Computed values

Crystal  Symmetry  System  Method  Atomic volume [A^3/atom]  experiment
Ga4PSb3  Amm2, orthorhombic  -  PET-OMAD-S (machine-learned potential)  26  -
Ti4ZnC2Sb  P-6m2, hexagonal  -  vdW-DF2  15  -
ZrNiZnAl  P-3m1, trigonal  -  r2SCAN  16  -
A15 trivanadium silicide  -  [111] axis strained uniaxially by +1.6%  PBEsol  13  unstrained V3Si (Pm-3n): volume = 13.30 Å³/atom (diffraction)